compound  space group  system  theory  remark  result  observed
monoclinic La3Ga2Al2Cl  Cm, no. 8  ε_[010] = +0.8%, uniaxial  DFT-PBEsol  -  mean density of states in a window of roughly ±0.4 eV centred on EF 0.436 states/eV per atom; strain energy per atom 0.450 meV/atom; σ (uniaxial, tension positive) 0.850 GPa  -
tetragonal Pd5B  I4/mmm, no. 139  ε_[110] = +1.2%, uniaxial  PET-OMAD-S (machine-learned potential)  -  strain energy per atom 0.988 meV/atom; σ (uniaxial, tension positive) 1.976 GPa  -
LiAlCl4  -  ultrathin sheet  r2SCAN+rVV10  -  calculated direct band gap 5.400 eV  -
tetragonal MnFePd6  P4/mmm, no. 123  -1.5% (001) biaxial strain  DFT-PBEsol  -  V/N 14.0 Å^3/atom  -
monoclinic MnFe2Ni3  C2/m, no. 12  -  MACE-MPA-0 (machine-learned potential)  -  lowest optical phonon frequency at Γ (imaginary shown as negative) 108.3 cm⁻¹  -
cubic FeIrMn2  Fm-3m, no. 225  -  SevenNet-l3i5 (machine-learned potential)  -  V/N 12.7 Å^3/atom  -
ilmenite TiFeO3  R-3, no. 148  +3% (0001) biaxial strain  optB88-vdW  -  net magnetization 0.80 μB/atom  -
tetragonal Sn2ScTaO6  P4/mmm, no. 123  -  DFT-PBEsol  -  V/N 13.1 Å^3/atom  -
trigonal ScYN2  P3m1, no. 156  same cell size and shape as ScInN2  DFT-r2SCAN  -  calculated electronic band gap 3.15 eV  -
GeBi2SeTe3  -  ultrathin sheet  DFT-PBEsol  doubtful: the gap is so narrow that the bands may be crossed or inverted  calculated direct band gap 0.504 eV  -
hexagonal Ca2Y2CBi2  P-6m2, no. 187  -  PET-MAD-S 1.6 (machine-learned potential)  -  C44 32.54 GPa  -
trigonal Ge5C3  P3m1, no. 156  -  DFT (LDA)  -  mean density of states in a window of roughly ±0.2 eV centred on EF 0.320 states/eV per atom  -
VTaSe4  P-6m2  -  PBE+D3(BJ)  -  net magnetization 0.17 μB/atom  -
wurtzite BeTe  P63mc, no. 186  -2.25% (0001) biaxial strain  GW (G0W0@PBEsol)  doubtful: the step to a band edge, which was taken from another method's bands, may not hold here  calculated electronic band gap 2.62 eV  unstrained BeTe (F-43m): band gap 2.8 eV (indirect)
monoclinic Cu2PbO2  C2/c, no. 15  -  PET-OMat-S (machine-learned potential)  -  V/N 15.5 Å^3/atom  volume 15.08 Å³/atom (diffraction)
Mg2ScAl3O8  R-3m  -  MACE-MPA-0 (machine-learned potential)  -  lowest optical phonon frequency at Γ (imaginary shown as negative) 181.8 cm⁻¹  -